First-principles data

## CaLaAgSe3 [P2_1/m]
r²SCAN+rVV10 results
V/N: 26.6 Å³/atom

## YbFeRhGe2 [I-4m2]
r²SCAN results
V/N: 17.1 Å³/atom

## Mg2IrGe [P63/mmc]
r²SCAN results
V/N: 17.3 Å³/atom

## Tl2Ag2ZrSe4 [C2/m]
r²SCAN+rVV10 results
V/N: 24.8 Å³/atom

## Y2PtSi [P2_1/m]
r²SCAN results
V/N: 22.5 Å³/atom

## Pd3AuGa4 [R3]
r²SCAN results
V/N: 15.2 Å³/atom

## CaEu2SbO6 [P2_1/c]
r²SCAN results
V/N: 13.7 Å³/atom

## Ir2CuZn [C2/m]
r²SCAN results
V/N: 13.5 Å³/atom

## Ca2AgBiSe4 [P2/m]
r²SCAN+rVV10 results
V/N: 25.4 Å³/atom

## Ba2Au [Pbca]
r²SCAN results
V/N: 44.3 Å³/atom

## Mg16InAl12 [I-43m]
r²SCAN results
V/N: 19.9 Å³/atom

## Rb8Au3Br4Cl [R-3m]
r²SCAN+rVV10 results
V/N: 39.5 Å³/atom

## CuInUTe3 [Cmcm]
r²SCAN+rVV10 results
V/N: 30.0 Å³/atom

## Sr4MnFe3O12 [Im-3m]
r²SCAN+U results
V/N: 11.4 Å³/atom

## Mg4RhAgAu2 [R-3m]
r²SCAN results
V/N: 16.8 Å³/atom

## V6MoFe [P4/mmm]
r²SCAN results
V/N: 13.2 Å³/atom

## Y2GaSn [Amm2]
r²SCAN results
V/N: 25.7 Å³/atom

## ScRhSi [P-62m]
r²SCAN results
V/N: 15.7 Å³/atom

## RbCdAsCl6 [P312]
r²SCAN+rVV10 results
V/N: 30.3 Å³/atom

## VCoPd [C2/m]
r²SCAN results
V/N: 12.9 Å³/atom

## ordered Ba0.25Sr0.75S [Cmmm]
r²SCAN+rVV10 results
V/N: 28.6 Å³/atom

## ordered Ba2.5Sr0.5Ag [Immm]
r²SCAN results
V/N: 51.5 Å³/atom

## NiAl [C2/m]
r²SCAN results
V/N: 12.6 Å³/atom
measured: NiAl (Pm-3m): volume 11.96 Å³/atom (diffraction)

## Na3Hg2 [P4_2/mnm]
r²SCAN results
V/N: 27.1 Å³/atom
measured: volume 27.57 Å³/atom (193 K, diffraction)

## Cs2LiTlBr6 [Fm-3m]
r²SCAN+rVV10 results
V/N: 32.5 Å³/atom

## ThHBr2 [R3m]
r²SCAN+rVV10 results
V/N: 24.3 Å³/atom

## CsPtTeO6 [P312]
r²SCAN results
V/N: 18.0 Å³/atom

## Sc5RuGa2 [Pbam]
r²SCAN results
V/N: 19.7 Å³/atom

## Hf2IrCu [P4/mmm]
r²SCAN results
V/N: 17.1 Å³/atom

## Cs3AsBr6 [P2_1/c]
r²SCAN+rVV10 results
V/N: 40.1 Å³/atom

## Sc4Rh2In5 [P2/m]
r²SCAN results
V/N: 21.1 Å³/atom

## Zr2(AsO4)2(SO4) [Cc]
r²SCAN results
V/N: 16.6 Å³/atom